First-principles data

Task: estimate the HSE06 result for LaTaO₄ in Pmma, #51.
Answer: net moment 0.00 μB/atom

Task: estimate the r²SCAN result for KPt4Ge2 in I41/amd.
Answer: net moment 0.00 μB/atom

Task: estimate the r²SCAN result for PaAs₂ in P4/nmm, #129.
Answer: net moment 0.00 μB/atom

Task: estimate the HSE06 result for tetragonal EuTiO₃.
Answer: net moment 0.00 μB/atom
Measurements on EuTiO3 (I4/mcm) find a saturation moment per atom of 1.346 μB (perovskite, slightly tetragonal at low temperature, powder, SQUID magnetometry).

Q: What does PBEsol give for Ba₂CdWO₆ in I4/m, #87?
A: The net moment is 0.00 μB/atom.

Q: What does r2SCAN+rVV10 give for TlMoCl₄ in C2/c, #15?
A: The net moment is 0.00 μB/atom.

Q: What does r²SCAN give for Ho5In3 in I422 (remark: 4f moments left out)?
A: The net moment is 0.11 μB/atom.

Task: estimate the r²SCAN result for SrTa₂O₆ in Cmcm, #63.
Answer: net moment 0.00 μB/atom

Q: What does PBE give for YHfNbO₆ in P1̄, #2?
A: The net moment is 0.00 μB/atom.

Q: What does r²SCAN give for Dy₂CoMnO₆ in P2₁/m, #11 (remark: 4f moments left out)?
A: The net moment is 0.00 μB/atom.

Task: estimate the r²SCAN result for LuMoO₄(OH) in C2/c, #15.
Answer: net moment 0.00 μB/atom

Q: What does r²SCAN give for CdGeO₃ in C222, #21?
A: The net moment is 0.00 μB/atom.

Task: estimate the r²SCAN result for PbBiCuFe2Se6 in Cm.
Answer: net moment 0.00 μB/atom

Task: estimate the r²SCAN result for Sm₄Mn₂FeB₆ in R3̄m, #166 (remark: 4f moments left out).
Answer: net moment 0.00 μB/atom

Task: estimate the r²SCAN result for KHg₂ in P6̄2c, #190.
Answer: net moment 0.00 μB/atom

Task: estimate the r²SCAN result for BaB6O10 in P21.
Answer: net moment 0.00 μB/atom